DFT results

1. In5N2As3 in Imm2: DFT-r2SCAN (remark: without LO-TO splitting) highest Γ-point phonon frequency 535 cm-1
2. TaV2 in Cmcm: DFT-PBEsol mean atomic volume 14.6 A^3/atom; vs measured: TaV2 (Fd-3m): volume 15.29 Å³/atom (diffraction)
3. NaFeS2 in C2/m: DFT-HSE06 (remark: not the ground state; doubtful: it relaxed to a cell whose proportions differ from the given one's by over 8%) mean atomic volume 18.4 A^3/atom; vs measured: NaFeS2 (I222): volume 22.84 Å³/atom (diffraction)
4. PbCrF6 in R-3m: DFT (LDA) (remark: doubtful: it includes the strain energy of another functional's geometry) formation energy -2.61 eV per atom
5. Nb2Zn in P4/nmm: DFT-HSE06 (remark: without LO-TO splitting) highest Γ-point phonon frequency 219 cm-1
6. TaP in I41md, -0.8% biaxial strain in the (001) plane: DFT-PBEsol strain energy 2.659 meV/atom, average in-plane normal stress (+ tensile, − compressive) -3.288 GPa
7. NaAuF4 in I4/mcm: DFT (LDA) softest optical mode frequency at q = 0 (negative if unstable) 66.06 cm-1
8. VTa in P4/nmm: DFT-r2SCAN mass per unit volume 12.23 g/cm^3, mean distance to the closest neighbouring atom 2.676 Å, cell length a 3.136 Å, unit-cell parameter c 6.404 Å, mean distance between the tantalum site and the 14 closest atoms 2.953 Å
9. ordered AgGaS0.5Se1.5 in C2: DFT-r2SCAN mass per unit volume 5.420 g/cm^3, mean distance to the closest neighbouring atom 2.401 Å, cell length a 12.29 Å, b 6.011 Å, unit-cell parameter c 5.884 Å, ∠(a, c) of the conventional cell 118.4 degrees
10. Sc6Ga2O in Fm-3m: MACE-MPA-0 (machine-learned potential) bulk modulus B 78 GPa
11. Ba4Ag in Pm-3m: DFT-PBEsol softest optical mode frequency at q = 0 (negative if unstable) 34.65 cm-1
12. ScAlTa2O8 in Imm2: DFT-HSE06 formation energy -3.17 eV per atom
13. GaAl2BP4 in P3m1: DD-r²SCANH computed lowest direct band-gap energy E_dir 1.595 eV
14. ScMo5 in C2/m, at 3 GPa: DFT-PBEsol electronic DOS in a window of about ±0.2 eV centered on the Fermi energy 0.667 states/eV per atom
15. AgScMnCl6 in P312: DFT-r2SCAN hole effective mass (harmonic mean over directions) 1.212 m_0, largest local magnetic moment (spin contribution) 4.554 μ_B
16. InGa2Si in Pmmm: HSE12 computed bandgap energy 0.00 eV